Computed values

According to LDA, Nb6Zn7 (R-3m, no. 166) (under biaxial strain of -4.5% in the (0001) plane) has a calculated band gap of 0.00 eV.

At the HSE06@PBE level, Sb4S3Se3 (Pmc2_1, no. 26) (under uniaxial strain of +2.4% in the [001] direction) (remark: doubtful: the step to a band edge, which was taken from another method's bands, may not hold here) shows a calculated band gap of 1.32 eV. Experimentally, Sb4S3Se3 (alloy, Pnma) has a band gap of 1.33 eV (nanostructure, optical absorption).